r²SCAN+rVV10 run on La₂CoZrO₆ (Fm-3m, No. 225) (remark: not the ground state) finished: electronic density of states near the Fermi level (within about 0.2 eV) = 0.487 states/eV per atom, spin polarization ratio near the Fermi energy = -99.99 %, maximum atom-resolved spin moment = 2.587 μB
PET-MAD-S 1.6 (machine-learned potential) run on galena (PbS) (Fm-3m, No. 225), initial symmetry R3m finished: enthalpy of formation = -0.71 eV/atom; vs experiment: formation enthalpy -100.4 kJ/mol (298 K)
PBE+D3 run on CdGeO2Br2 (Pmm2), at 3 GPa (remark: doubtful: the gap is so narrow that the bands may be crossed or inverted) finished: theoretical smallest direct gap = 0.287 eV
r²SCAN run on LuScB2S6 (R-3) finished: unit cell dimension a = 6.033 angstrom, unit cell dimension c = 19.11 angstrom, crystal density = 3.588 g/cm3, average nearest-neighbor distance = 1.981 angstrom
PBE+D3(BJ) run on Ga2SeS (P63mc), -1.5% biaxial strain in the (0001) plane, other dimensions held finished: me* = 0.45 m_0
PBEsol run on Hg₃SeTe₂ (I-4m2, No. 119) finished: bulk elastic modulus = 45 GPa
CHGNet 0.3.0 (machine-learned potential) run on SrRuO₃ (Imma, No. 74), -3% (001) biaxial strain finished: average volume per atom = 12.2 Å³/atom; vs experiment: unstrained SrRuO3 (Pnma): volume 12.08 Å³/atom (diffraction)
PBEsol run on ordered GaP₀.₆As₀.₄ (R3m, No. 160) finished: crystal density = 4.657 g/cm3, average nearest-neighbor distance = 2.372 angstrom, unit cell dimension a = 3.906 angstrom, unit cell dimension c = 47.86 angstrom, mean distance d_avg of the 4 nearest atoms from the Ga site = 2.393 angstrom
PBE run on ordered Hf₀.₅Ti₀.₅Si (P2₁/m, No. 11), +3.38% shear, axes [010] and [100] finished: average nearest-neighbor distance = 2.514 angstrom, shortest bond length from Si to its first coordination sphere = 2.392 angstrom, longest center-to-vertex distance in the Si coordination polyhedron = 2.842 angstrom
LDA run on Au₃Cu₃Sn₂ (Amm2, No. 38), +1.5% [100] uniaxial strain finished: electronic density of states near the Fermi level (within about 0.2 eV) = 0.265 states/eV per atom
MACE-MPA-0 (machine-learned potential) run on PdPt (Fd-3m, No. 227) finished: enthalpy of formation = -0.04 eV/atom
PBEsol run on SrCdF₄ (R-3m, No. 166), under 12 GPa finished: unit cell dimension a = 3.817 angstrom, unit cell dimension c = 18.64 angstrom, crystal density = 5.849 g/cm3, average nearest-neighbor distance = 2.287 angstrom, shortest bond length from Sr to its first coordination sphere = 2.365 angstrom, longest center-to-vertex distance in the Sr coordination polyhedron = 2.413 angstrom
PET-OMAD-S (machine-learned potential) run on ScRuP (P-62m), +1% biaxial strain in the (0001) plane finished: average volume per atom = 14.7 Å³/atom
revPBE run on In₅GaTe₂Se₄, atomically thin sheet (remark: doubtful) finished: valence band maximum below the vacuum level = 5.29 eV
SevenNet-0 (machine-learned potential) run on HfRhSi (P-62m, No. 189) finished: min. optical phonon freq. at Γ (imag. as negative) = 68.30 cm-1
HSE06 run on InAlSb2 (P-4m2), -1.5% biaxial strain in the (001) plane finished: theoretical smallest direct gap = 1.430 eV
PBEsol run on PtNiSi₂ (Pmn2₁, No. 31), +0.5% [010] uniaxial strain finished: average volume per atom = 13.5 Å³/atom
r²SCAN+rVV10 run on Hf3Si4C3Ge4 (R3m) finished: average volume per atom = 16.7 Å³/atom
PBE run on Li2TaNbO6 (C2), -2% uniaxial strain along [010] (remark: doubtful) finished: hole eff. mass (directional harmonic avg.) = 1.530 m_0
PBE+D3(BJ) run on HfPtSe₄ (P2/m, No. 10) finished: enthalpy of formation = -0.76 eV/atom
HSE06@PBE run on WSeS, atomically thin sheet finished: theoretical energy band gap = 2.18 eV
r²SCAN run on Mg₄HfTiO₈ (C2/m, No. 12) finished: theoretical smallest direct gap = 3.431 eV
r²SCAN run on Ag₃PS₃ (R3c, No. 161) finished: crystal density = 5.057 g/cm3, average nearest-neighbor distance = 2.267 angstrom, unit cell dimension a = 10.45 angstrom, unit cell dimension c = 9.395 angstrom, mean distance d_avg of the 3 nearest atoms from the P site = 2.143 angstrom
SevenNet-0 (machine-learned potential) run on ordered Hg₀.₁₂₅Zn₀.₈₇₅Te (Pm, No. 6) finished: enthalpy of formation = -0.45 eV/atom